Q: What does G₀W₀@HSE06 give for Na2CdSiO4 [#7]?
A: The least direct gap by G0W0 from HSE06 is 6.02 eV and the excess of the least direct gap over the band gap by G0W0 from HSE06 is 0.11 eV.

Q: What does G₀W₀@HSE06 give for Zr2TiMo4Se14 [#149] (start: HSE06)?
A: The least direct gap by G0W0 from HSE06 is 0.74 eV and the excess of the least direct gap over the band gap by G0W0 from HSE06 is 0.03 eV.

Task: estimate the G₀W₀@HSE06 result for RbBi3S5 [#62].
Answer: least direct gap by G0W0 from HSE06 2.27 eV and excess of the least direct gap over the band gap by G0W0 from HSE06 0.03 eV

Q: What does G₀W₀@HSE06 give for BaPtI4 [#140] (start: HSE06)?
A: The least direct gap by G0W0 from HSE06 is 2.92 eV and the excess of the least direct gap over the band gap by G0W0 from HSE06 is 0.05 eV.

Q: What does G₀W₀@HSE06 give for K8Pb2O7(O2) [#1]?
A: The least direct gap by G0W0 from HSE06 is 4.33 eV and the excess of the least direct gap over the band gap by G0W0 from HSE06 is 0.05 eV.

Q: What does G₀W₀@HSE06 give for Ca2ZnO3 [Cmc21]?
A: The least direct gap by G0W0 from HSE06 is 5.29 eV and the excess of the least direct gap over the band gap by G0W0 from HSE06 is 0.19 eV.

Q: What does G₀W₀@HSE06 give for Na4CdOF4 [#129]?
A: The least direct gap by G0W0 from HSE06 is 4.73 eV and the excess of the least direct gap over the band gap by G0W0 from HSE06 is 1.71 eV.

Q: What does G₀W₀@HSE06 give for (NO2)Zr2(PO4)F6 [#109] (start: HSE06)?
A: The least direct gap by G0W0 from HSE06 is 8.12 eV and the excess of the least direct gap over the band gap by G0W0 from HSE06 is 0.00 eV.

Q: What does G₀W₀@HSE06 give for Cs8MoAs14S4 [#5] (start: HSE06)?
A: The least direct gap by G0W0 from HSE06 is 1.53 eV and the excess of the least direct gap over the band gap by G0W0 from HSE06 is 0.00 eV.

Task: estimate the G₀W₀@HSE06 result for Na2CdOF2 [#139].
Answer: least direct gap by G0W0 from HSE06 4.63 eV and excess of the least direct gap over the band gap by G0W0 from HSE06 1.85 eV

Task: estimate the G₀W₀@HSE06 result for Na6Cd2O2(O2)3 [#160].
Answer: least direct gap by G0W0 from HSE06 3.28 eV and excess of the least direct gap over the band gap by G0W0 from HSE06 0.00 eV

Task: estimate the G₀W₀@HSE06 result for K4CdSF4 [I4/mmm].
Answer: least direct gap by G0W0 from HSE06 3.46 eV and excess of the least direct gap over the band gap by G0W0 from HSE06 1.57 eV

Q: What does G₀W₀@HSE06 give for K4PbO3(O2) [#2] (start: HSE06)?
A: The least direct gap by G0W0 from HSE06 is 3.99 eV and the excess of the least direct gap over the band gap by G0W0 from HSE06 is 0.01 eV.

Q: What does G₀W₀@HSE06 give for Be2SnSiAs4 [#82]?
A: The least direct gap by G0W0 from HSE06 is 2.05 eV and the excess of the least direct gap over the band gap by G0W0 from HSE06 is 0.39 eV.

Task: estimate the G₀W₀@HSE06 result for YbHgCl2 [#164] (start: HSE06).
Answer: least direct gap by G0W0 from HSE06 2.72 eV and excess of the least direct gap over the band gap by G0W0 from HSE06 0.00 eV

Q: What does G₀W₀@HSE06 give for MgGaNOF6 [#46]?
A: The least direct gap by G0W0 from HSE06 is 8.48 eV and the excess of the least direct gap over the band gap by G0W0 from HSE06 is 0.01 eV.

Task: estimate the G₀W₀@HSE06 result for K2NiF4-type Ba2SnO4.
Answer: least direct gap by G0W0 from HSE06 5.61 eV and excess of the least direct gap over the band gap by G0W0 from HSE06 0.33 eV

Q: What does G₀W₀@HSE06 give for CaCdO2 [P4/mmm]?
A: The least direct gap by G0W0 from HSE06 is 3.53 eV and the excess of the least direct gap over the band gap by G0W0 from HSE06 is 1.09 eV.
Experimentally, Cd0.5Ca0.5O (alloy, Fm-3m) has an optical gap of 2.83 eV.

Task: estimate the G₀W₀@HSE06 result for ordered RbSe0.25S0.75 [#65] (start: HSE06).
Answer: least direct gap by G0W0 from HSE06 4.13 eV and excess of the least direct gap over the band gap by G0W0 from HSE06 0.09 eV

Task: estimate the G₀W₀@HSE06 result for (NO2)2Zr4(NO3)(PO4)2(OH)F10 [#1] (start: HSE06).
Answer: least direct gap by G0W0 from HSE06 7.61 eV and excess of the least direct gap over the band gap by G0W0 from HSE06 0.00 eV

Task: estimate the G₀W₀@HSE06 result for Na3Cd4SbS8 [#215] (start: HSE06).
Answer: least direct gap by G0W0 from HSE06 2.25 eV and excess of the least direct gap over the band gap by G0W0 from HSE06 0.00 eV

Task: estimate the G₀W₀@HSE06 result for Ag2HgZnBr4 [#121].
Answer: least direct gap by G0W0 from HSE06 4.22 eV and excess of the least direct gap over the band gap by G0W0 from HSE06 1.19 eV

Task: estimate the G₀W₀@HSE06 result for Al2S3 [#122] (start: HSE06).
Answer: least direct gap by G0W0 from HSE06 6.76 eV and excess of the least direct gap over the band gap by G0W0 from HSE06 0.00 eV
Measurements on Al2S3 (P61) find a band gap of 4.1 eV.

Q: What does G₀W₀@HSE06 give for NaBrF2 [#166]?
A: The least direct gap by G0W0 from HSE06 is 6.17 eV and the excess of the least direct gap over the band gap by G0W0 from HSE06 is 0.06 eV.